Compound; Symmetry; Case; Theory; Remark; Result; experiment
RbLi2CuS2; I4/mmm; -; v2-sregTM; -; theoretical bandgap energy 2.75 eV; -
KLaO2; R-3m; at 2.5 GPa; PBEsol; -; dilatation ΔV/V -3.343 %; -
Mg2Au3Zn3; Amm2; -; r²SCAN+SOC; doubtful: it includes the strain energy of another functional's geometry; E_form -0.31 eV per atom; -
CaLa2ZrO6; R3; -; HISS; -; theoretical minimum direct band gap 6.933 eV; -
In2BSb3; P3m1; -; LDA; -; E_form 0.32 eV per atom; -
Ag4Au2TaNbS8; P-4m2; under biaxial strain of -3% in the (001) plane; TASK; -; theoretical minimum direct band gap 2.141 eV; -
K2AlO2F; P-3m1; -; PET-OMat-S (machine-learned potential); -; average volume per atom 13.2 A^3/atom; -
Sc2RuIn; P4/mmm; at 1 GPa; LDA; -; "average DOS within approximately ±0.2 eV of the Fermi level 0.369 states/eV per atom; ⟨v_F⟩ 5.667 10⁵ m/s"; -
LaAuAl; Imm2; at the lattice parameters of LaZnAl; PBEsol; -; "λ_ep 0.359; electron mean free path at room temperature 5.252 nm"; -
ScNi2Pb; Fm-3m; -; SevenNet-l3i5 (machine-learned potential); -; min. optical phonon freq. at Γ (imag. as negative) 115.1 cm^-1; -
MgO; F-43m; -; LDA; -; "Poisson's ratio (Hill) 0.339; speed of sound (longitudinal, polycrystalline) 8.217 km/s; polycrystalline shear wave velocity 4.052 km/s; elastic-constant Debye temperature T_D 598.7 K"; "MgO (Fm-3m): longitudinal speed of sound = 9.71 km/s (298 K), transverse speed of sound = 5.76 km/s (293 K), Debye temperature = 942 K (from elastic constants, from Voigt-Reuss-Hill speeds of measured elastic constants); MgO (cubic, Fm-3m): Poisson's ratio = 0.175 (293 K, polycrystal average from single-crystal data)"
CaIn2TiO6; R3; -; r2SCAN; without LO-TO splitting; ω_max(Γ) 644 cm^-1; -
SrCaPb2TeSeS2; Pm; -; LDA; -; average volume per atom 27.4 A^3/atom; -
TiPd2; I4/mmm; -3% uniaxial strain along [001], other dimensions held; PET-MAD-S 1.6 (machine-learned potential); without LO-TO splitting; ω_max(Γ) 229 cm^-1; -
Cs2NaAlBr6; Fm-3m; -; PBEsol+D3(BJ); -; m_e* 0.34 m₀; -
IrPdCuAl; F-43m; -; SCAN; -; average volume per atom 13.0 A^3/atom; -
MgZn4SSe4; I-4m2; -2% [001] uniaxial strain; HSE06; -; "lattice constant a 4.052 angstrom; c-axis lattice parameter 27.99 angstrom; mass density 4.580 g/cm3; avg. NN distance r_NN 2.447 angstrom; minimum first-shell distance around Se 2.461 angstrom; largest Se–ligand distance in the first coordination shell 2.545 angstrom"; -
LiRhPdZn; F-43m; -; HSE06; -; theoretical bandgap energy 0.00 eV; -
Rb2Li2SnO4; C2/m; -; PBEsol; -; "polycrystalline shear wave velocity 2.773 km/s; elastic-constant Debye temperature T_D 385.8 K"; -
Ba3HgN2O; P4/mmm; -; r2SCAN; -; "mass density 6.737 g/cm3; avg. NN distance r_NN 2.372 angstrom; lattice constant a 4.122 angstrom; c-axis lattice parameter 9.522 angstrom"; -
Ni2In3; P-3m1; +1.6% uniaxial strain along [11-20]; r2SCAN; -; "lattice constant a 4.372 angstrom; c-axis lattice parameter 5.294 angstrom; mass density 8.658 g/cm3; avg. NN distance r_NN 2.620 angstrom; minimum first-shell distance around Ni 2.618 angstrom; largest Ni–ligand distance in the first coordination shell 2.967 angstrom"; unstrained Ni2In3 (P-3m1): a = 4.39 Å (experimental value quoted from a crystallographic compilation)
Sb2Ti4O11; C2/m; -; HSE06; -; mean nearest-neighbour (NN) distance of antimony for a coordination number of 6 2.416 angstrom; -
TaV2Ge6; C222; -; LDA; -; average DOS within approximately ±0.2 eV of the Fermi level 0.516 states/eV per atom; -
TiCoSi; P4/nmm; -; SevenNet-l3i5 (machine-learned potential); -; bulk modulus K 151 GPa; -
MgZnSi2P4; I-4; -; PBEsol; -; E_form -0.35 eV per atom; -
SrCaAu2Zn; Imm2; -; PET-OMat-S (machine-learned potential); -; E_form -0.64 eV per atom; -
KRbMg3GeP4; P2; -; PBEsol; without LO-TO splitting; ω_max(Γ) 374 cm^-1; -
PtBiTe; Pmn21; +2.4% [001] uniaxial strain; PET-OMAD-S (machine-learned potential); -; average volume per atom 26.0 A^3/atom; -
half-Heusler ScRhTe; -; +2.25% equibiaxial strain in (001), other strain components zero; HSE06; -; "theoretical minimum direct band gap 0.716 eV; total energy per atom referenced to zero strain 17.05 meV atom⁻¹; average in-plane stress (tensile positive) 5.644 GPa"; -
HfCoZn; Cmcm; -0.75% [100] uniaxial strain; HSE12s+SOC; -; average DOS within approximately ±0.2 eV of the Fermi level 0.485 states/eV per atom; -
MgLaGe2; P4/mmm; at the lattice parameters of MgLaSn2; HSE06; -; theoretical bandgap energy 0.00 eV; -
In4GaP2Sb3; R3m; under biaxial strain of +0.8% in the (0001) plane; PBEsol; -; min. optical phonon freq. at Γ (imag. as negative) 26.43 cm^-1; -